GGA-PBEsol predicts that an Au-on-Pt substitution in A15 Nb<sub>3</sub>Pt (1 out of 8) has a ΔE<sub>sub</sub> of 1.18 eV.
SCAN gives BaMoO<sub>8</sub>PbW in I-4 a volume per atom of 15.6 A^3/atom.
DFT-LDA predicts that BeTiB (beryllium titanium boride) in P-6m2 has a density of states within about 0.2 eV of the Fermi energy of 0.405 states/eV per atom and a Fermi velocity averaged over the Fermi surface of 4.748 10⁵ m/s.
GGA-PBE gives the (11-20) surface of IrCu in P-6m2 (6.6 Å film) (remark: doubtful: it includes the strain energy of another functional's geometry) a surface energy σ of 2.12 J m-2.
PBE+D3(BJ) predicts that α-lithium metaaluminate (11-20) in R-3m (5.6 Å thick) has a CBM depth below vacuum of 2.39 eV.
r2SCAN meta-GGA predicts that the (001) surface of β-Li2SO4 in P21/c (7.9 Å film) has a theoretical energy band gap of 6.55 eV.
In experiments on RbNiCl3 (P63/mmc), a = 6.93, c = 5.89 Å (20 K, indexing of a neutron Laue pattern). GGA-PBE gives hexagonal perovskite rubidium nickel trichloride an a-axis lattice constant of 7.111 Å, a cell length c of 5.977 Å, a crystal density of 3.178 g/cc, an average nearest-neighbour interatomic distance of 2.643 Å and an average distance from Rb to its 12 nearest neighbors of 3.638 Å.
GGA-PBEsol predicts that HgPb<sub>3</sub>SeTe<sub>3</sub> (010) in Amm2 (18.2 Å thick) has a CBM depth below vacuum of 4.16 eV.
PBE+D3(BJ) gives a 2D slab of FeS (iron monosulfide) in P4/nmm (1 monolayer) a cleavage energy E<sub>cl</sub> of 0.49 J m-2.
PET-OMAD-S (machine-learned potential) predicts that Heusler Ru<sub>2</sub>SnTi (110) (4.4 Å thick) has a surface energy σ of 2.00 J m-2.
GGA-PBEsol predicts that SrPbHfTiO6 in Pmmm (remark: doubtful: the cell and its end members may not have kept one structure) has an energy relative to the composition-weighted average of Sr<sub>2</sub>HfTiO<sub>6</sub> and Pb<sub>2</sub>HfTiO<sub>6</sub> in their P4/mmm forms of -0.794 meV/atom.
GGA-PBEsol gives BaPbTi<sub>2</sub>O<sub>6</sub> (barium lead titanium oxide) in I4mm a theoretical energy band gap of 1.91 eV.